Task: estimate the HSE06 result for tetragonal TmMn2Ge2 (space group I4/mmm) (+3% biaxial strain in the (110) plane, other dimensions held).
Answer: density of electronic states g(E) within roughly 0.2 eV on either side of the Fermi level 0.222 states/eV per atom, spin polarization P close to the Fermi level -26.88 % and maximum local spin moment 3.781 μ_B
When unstrained TmMn2Ge2 (I4/mmm) is measured, the ordered moment is 6.63 μB (polycrystal, for Tm, 2 K, neutron powder diffraction).

Q: What does HSE06+D3(BJ) give for SrRuAs (space group P4/nmm)?
A: The elastic constant C33 is 20.48 GPa, the elastic constant C44 is 32.73 GPa, the Poisson's ratio (Hill) is 0.145, the longitudinal acoustic velocity (polycrystalline average) is 3.738 km/s, the v_t (polycrystal) is 2.409 km/s and the Debye temperature derived from elastic moduli is 279.0 K.

Q: What does AM05 give for SrLaCu2Ge12 (space group I4/mmm)?
A: The density of electronic states g(E) within roughly 0.4 eV on either side of the Fermi level is 0.409 states/eV per atom.

Task: estimate the PBEsol result for rhombohedral CuGaTi2O6 (space group R3) (-1.2% biaxial strain in the (10-10) plane).
Answer: cell parameter along the c axis 13.50 Å, theoretical density 5.432 g/cm³, mean distance to the closest neighbouring atom 1.898 Å, min. Ti–1NN distance 1.876 Å, first-shell Ti bond distance (max.) 2.102 Å and out-of-plane strain ε_⊥ for the (10-10) orientation 1.157 %

Q: What does PBEsol give for orthorhombic Ti3Sn (at 4 GPa)?
A: The average volume per atom is 16.8 Å^3/atom.

Q: What does rVV10 give for C13H16Ru (space group P212121) (at 2 GPa)?
A: The calculated band gap is 2.94 eV.

Task: estimate the LDA (VWN) result for cubic Tl3SbBr6 (space group Fm-3m).
Answer: m_e* 0.16 m0

Q: What does PET-MAD-S 1.6 (machine-learned potential) give for tetragonal Pb5MgSe3S3 (space group P4/mmm)?
A: The lowest zone-centre optic mode frequency (negative when imaginary) is -56.55 1/cm.

Q: What does mBEEF give for tetragonal InAlPSb (space group P-4m2)?
A: The calculated band gap is 0.81 eV.

Task: estimate the N12 result for Sc6Bi2SbTe3 (space group C2/m).
Answer: density of electronic states g(E) within roughly 0.4 eV on either side of the Fermi level 0.604 states/eV per atom

Q: What does HSE06 give for tetragonal ordered Zr0.75Ti0.25O2 (space group I-42m) (+1.6% biaxial strain in the (001) plane)?
A: The a is 5.107 Å, the cell parameter along the c axis is 10.33 Å, the theoretical density is 5.541 g/cm³, the mean distance to the closest neighbouring atom is 1.989 Å, the min. Ti–1NN distance is 1.852 Å and the first-shell Ti bond distance (max.) is 1.852 Å.

Task: estimate the HSE06 result for tetragonal Co4NiSi5 (space group P4/m).
Answer: calculated band gap 0.00 eV

Task: estimate the PBEsol result for orthorhombic Cs2PtTe2 (space group Immm).
Answer: ΔH_f -0.82 eV/atom

Task: estimate the mTASK result for monoclinic Cs2HgSe2 (space group C2/m).
Answer: reciprocal of the direction-averaged inverse hole effective mass 0.983 m0

Q: What does r²SCAN give for rhombohedral Mg2SrUO6 (space group R-3) (remark: without LO-TO splitting)?
A: The top zone-centre optical mode is 744 1/cm.

Task: estimate the PBEsol result for U2PdC2 (space group I4/mmm) (remark: without LO-TO splitting).
Answer: top zone-centre optical mode 555 1/cm

Task: estimate the PBEsol result for rhombohedral CdAl4Sb4Se (space group R3m) (-2.4% uniaxial strain along [11-20]).
Answer: m_e* 0.10 m0

Q: What does MACE-MPA-0 (machine-learned potential) give for trigonal CoAu3Sn4 (space group P-3m1)?
A: The average volume per atom is 21.8 Å^3/atom.

Task: estimate the r2SCAN+D3(BJ) result for triclinic ZrICl (space group P1) (P1 order).
Answer: reciprocal of the direction-averaged inverse hole effective mass 0.985 m0 and relative energy E_rel (reference: C2/m ordering) 36.58 meV/atom

Q: What does SevenNet-0 (machine-learned potential) give for tetragonal K3O4F (space group I4/mmm)?
A: The ΔH_f is -1.35 eV/atom.

Q: What does HSE06+D3(BJ) give for InGaAlS3 (space group Cm)?
A: The calculated band gap is 2.39 eV.

Q: What does LDA give for cooperite (PtS)?
A: The average volume per atom is 18.0 Å^3/atom.
In experiments on PtS (P42/mmc), the volume is 18.36 Å³/atom (diffraction).

Task: estimate the PET-OMat-S (machine-learned potential) result for orthorhombic SnReS4 (space group Pmma) (remark: without LO-TO splitting).
Answer: top zone-centre optical mode 457 1/cm

Q: What does r²SCAN give for weberite-type Ag2Te2O7 (-0.75% biaxial strain in the (001) plane)?
A: The average volume per atom is 12.7 Å^3/atom.